Simulation summary

Compound	Space group	Case	Theory	V/N [Å³/atom]	experiment
monoclinic Pd₁₀TaHf	C2/m	-	PBEsol	15.0	-
Hf4RhAu	P4/mmm	-	TM	19.1	-
rutile NbO2	P42/mnm	at 2.5 GPa	BLYP	12.5	NbO2 (I41/a) at ambient pressure: volume 11.71 Å³/atom (diffraction)
monoclinic Al₃InZn	Cm	-	LDA	18.4	-
tetragonal Zn₂Ta	I4/mmm	-	HSE06	15.4	-
SrYGa	I4/mmm	-	r²SCAN	32.2	-
Rb2SCl6	Fm-3m	+0.5% uniaxial strain along [111]	PBEsol+D3(BJ)	24.7	-
tetragonal Cu₃GeS₄	I4̄2m	-	SOGGA	17.4	Cu3GeS4 (C2/c): volume 28.57 Å³/atom (296 K, diffraction)
tetragonal ZrOTe	P4/nmm	-	r²SCAN	20.7	-
beta-Si₃N₄	P6₃/m	-	PET-OMat-S (machine-learned potential)	10.6	volume 10.39 Å³/atom (200 K, diffraction)
rhombohedral ordered Ga₀.₂₅Al₀.₇₅N	R3̄m	uniaxial [11̄00] strain of -1.5%	r²SCAN	8.4	-
trigonal Ge₅SnS₅Te	P3m1	(0001)-plane biaxial strain: -1.2%	LDA	21.4	-
trigonal SnCdPbS₃	P3m1	-	PBEsol	22.9	-
CaPtN	P42/mmc	+4.5% biaxial strain in the (110) plane	HSE06	17.7	-
orthorhombic Al₄CO₄	Cmc2₁	uniaxial [001] strain of +0.75%	r²SCAN	12.4	unstrained Al4CO4 (Cmc21): volume 12.46 Å³/atom (diffraction)
tetragonal PtTiCa₂O₆	I4/m	-	SCAN+rVV10	11.3	-
tetragonal SiTe₂	I4̄2d	-	PBEsol	32.4	-
tetragonal AlK₂F₅	P4/mmm	-	PBEsol	16.2	volume 16.45 Å³/atom (diffraction)
Pd4Zn2InSn	P4/mmm	-	GAM	16.7	-
rhombohedral ordered CdS₀.₂Se₀.₂Te₀.₆	R3m	uniaxial [0001] strain of +1.6%	LDA	30.6	-
CdZn5S5Se	P3m1	-	HSE06	21.4	-
tetragonal Pd₂NiTi	P4/mmm	-	LDA	13.1	-
tetragonal K₂RbNaOI₂	I4mm	-	SCAN+rVV10	33.2	-
AlB2-type CaSi₂	P6/mmm	-	HISS	20.3	CaSi2 (P-3m1): volume 22.25 Å³/atom (diffraction)
ZnCdSn2P3As	P1	-1% biaxial strain in the (001) plane	HSE06	24.5	-
monoclinic V₂HfSrO₈	C2/m	uniaxial [001] strain of +1.5%	PBEsol	15.3	-
BaMgAg2Au	Imm2	-	r²SCAN	24.9	-
trigonal MoTaSe₂Te₂	P3m1	(0001)-plane biaxial strain: -0.8%	BEEF-vdW	25.0	-
tetragonal RuIrSr₄	P4/mmm	-	OFR2	30.8	-
Ta2As3P	P1	-	PBEsol	17.1	-
tetragonal HgRbF	P4/nmm	-	r²SCAN	26.6	-
tetragonal Hf₃Te₂	I4/mmm	uniaxial [100] strain of +4.5%	r2SCAN+D3(BJ)	25.1	-